Simulation summary

RbAgZrS3 (P2_1/m) by r²SCAN+rVV10 => B0 38 GPa
Ir3Zn5 (Cmmm) by r2SCAN => magnetization M 0.0 Bohr magnetons per atom
Na4Fe(P3O9)2·2H2O (P-1) by r²SCAN+U => phonon mean free path at 50% cumulative lattice thermal conductivity at 300 K (BTE, r2SCAN+U) 8.4 nm, four-phonon scattering fraction for heat-carrying modes at 300 K from the Boltzmann transport equation with r2SCAN+U 19.0 %
CuMnO2 (C2/m) by Boltzmann equation in r²SCAN+U (remark: without scattering by spins) => lattice thermal conductivity anisotropy κ_max/κ_min at 300 K (r2SCAN+U) 3.05, lattice thermal conductivity κl along the lowest-conductivity direction, calculated with r²SCAN+U at 300 K 10.23 W m⁻¹ K⁻¹, average lattice thermal conductivity at 300 K from the Boltzmann transport equation with r2SCAN+U 23.36 W m⁻¹ K⁻¹
Sc2CoZn (P4/mmm) by r2SCAN => E_f -0.4 eV per atom
In2TiO5 (Pnma) by G₀W₀@r²SCAN, with spin-orbit coupling where it matters, averaged at 300 K, over all directions => G0W0 avg. electron mass m* 0.299 m_e
NaLa4S5 (I4/m), temperature: 300 by PBEsol => PBEsol-BTE ratio of four-phonon to total scattering for heat-transporting modes at T = 300 K 14.7 %, thermal-conductivity-weighted median phonon mean free path Λ50 at 300 K (Boltzmann transport, PBEsol) 114.9 nm
Fe3Si (P4/mmm) by r2SCAN => maximum on-site magnetic moment 2.87 μ_B, net magnetization 1.81 T, magnitude of the spin polarization at the Fermi level 19 %, lowest energy among non-FM spin configurations, referenced to FM 17 meV per magnetic atom; vs measured: Fe3Si (DO3 ordered, Fm-3m): ordered moment 1.35 μB (for Fe, polarized neutron diffraction); Fe3Si (Fm-3m): saturation magnetisation 1.24 T
SrZrP2 (R-3m) by HSEsol => calculated density 4.48 g cm⁻³, formation energy ΔEcp relative to the most competing phases 6 meV atom⁻¹
NbCuAl (Amm2) by r2SCAN => calculated density 6.99 g cm⁻³, formation energy ΔEcp relative to the most competing phases 35 meV atom⁻¹, cohesive energy of the solid 4.97 eV per atom, total density of states (TDOS) at EF 0.47 per eV per atom
Zr3NbC4 (Cmmm) by r2SCAN => E_f -0.9 eV per atom
Hg4SeS3 (Pmn21) by HSEsol => calculated electronic band gap 0.2 eV